Computed values

hybrid DFT (HSE06) gives Bi3FeO7 (P2_1, #4) an electronic part of the relative permittivity (εel) of 6.33, an index of refraction (n) of 2.52, an optical birefringence of 0.058, a below-gap reflectance of 0.186 and an electronic dipole polarizability of 23.4 Å³ per formula unit. hybrid DFT (HSE06) predicts that Zn(AsF6)F (Imma, #74) has an electronic part of the relative permittivity (εel) of 1.93, an index of refraction (n) of 1.39, an optical birefringence of 0.030, a below-gap reflectance of 0.027 and an electronic dipole polarizability of 7.18 Å³ per formula unit. hybrid DFT (HSE06) gives LiZnPO4 (Pna21) an electronic part of the relative permittivity (εel) of 2.51, an index of refraction (n) of 1.58, an optical birefringence of 0.010, a below-gap reflectance of 0.051 and an electronic dipole polarizability of 6.59 Å³ per formula unit. hybrid DFT (HSE06) gives K2ReH9 (potassium nonahydridorhenate) (P-62m, #189) an electronic part of the relative permittivity (εel) of 2.67, an index of refraction (n) of 1.63, an optical birefringence of 0.003, a below-gap reflectance of 0.058 and an electronic dipole polarizability of 12.3 Å³ per formula unit. hybrid DFT (HSE06) gives GaSiPS (P3m1) an electronic part of the relative permittivity (εel) of 6.86, an index of refraction (n) of 2.62, an optical birefringence of 0.489, a below-gap reflectance of 0.200 and an electronic dipole polarizability of 13.4 Å³ per formula unit. hybrid DFT (HSE06) gives antifluorite dicalcium silicide an electronic part of the relative permittivity (εel) of 9.27, an index of refraction (n) of 3.04, an optical birefringence of 0.000, a below-gap reflectance of 0.255 and an electronic dipole polarizability of 16.1 Å³ per formula unit. As measured, Ca2Si (Pnma) has a refractive index of 3.53 (film, transmission and reflection spectra). hybrid DFT (HSE06) gives Hg2GeSiP4 (I-4, #82) an electronic part of the relative permittivity (εel) of 11.6, an index of refraction (n) of 3.41, an optical birefringence of 0.050, a below-gap reflectance of 0.298 and an electronic dipole polarizability of 32.4 Å³ per formula unit. hybrid DFT (HSE06) predicts that SrBi6V4O20 (P-1) has an electronic part of the relative permittivity (εel) of 4.69, an index of refraction (n) of 2.17, an optical birefringence of 0.102, a below-gap reflectance of 0.136 and an electronic dipole polarizability of 60.9 Å³ per formula unit.